First-principles data

formula, space group, system, functional, remark, result, experiment
rhombohedral bismuth telluride, #166, "two-dimensional (2D) nanosheet, thickness of 2 layers", r2SCAN+D3(BJ), -, mean distance to the nearest neighbour 3.097 Å; height between the outermost atoms 18.03 Å; mean spacing of the layers 10.50 Å, -
pyrite-type gold diantimonide, -, "lead substituting for antimony (Pb_Sb), 1 out of 16", PBEsol, doubtful: it includes the strain energy of another functional's geometry, substitution energy 0.1 eV, -
(001)-oriented alpha-iron surface, -, 9.8 Å thick film, PBEsol, -, surface energy 3.0 J/m², Fe (Im-3m): mean surface energy = 1.95 J/m² (in ultra high vacuum or helium)
TaNbP2, Imm2, "(010) surface, 10.0 Å film", PBE, doubtful: it includes the strain energy of another functional's geometry, surface energy 2.7 J/m², -
(100)-oriented tetragonal yttrium oxychloride surface, #129, 7.8 Å thick film, PBE, -, ionization potential 6.2 eV, -
HfSiC2, #186, "neutral vacancy on the hafnium sublattice (V_Hf), 32-site supercell, all Δμ = 0 relative to the elemental phases", PBE, doubtful: it includes the strain energy of another functional's geometry, defect formation energy 7.2 eV, -
TiWGe2Si2, F222, -, r2SCAN+D3(BJ)-ATM, -, volume 14 Å³ per atom, -
(010)-oriented MgCdHgTe3 surface, #44, 9.2 Å thick film, PBEsol, -, ionization potential 5.3 eV, -
(11-20)-oriented ordered Mg0.5Zn0.5Se surface, #156, 4.1 Å thick film, PBEsol, -, electron affinity 3.3 eV, -
(010)-oriented β-gallium(III) selenide surface, #9, 17.5 Å thick film, PBE0@PBE, -, calculated smallest direct gap 2.881 eV, bulk Ga2Se3 (Cc): band gap = 2.28 eV (optical absorption edge)
(11-20)-oriented Hg2AsI surface, #160, 4.5 Å thick film, PBEsol, -, calculated smallest direct gap 2.062 eV, -
Cd2HgZnTe4, I-4, "neutral Hg-on-Cd antisite (site 1 of 2), 40-atom cell", HSE06@PBE, -, calculated widest gap near the Fermi level 0.953 eV; calculated gap between filled and empty levels 0.953 eV, -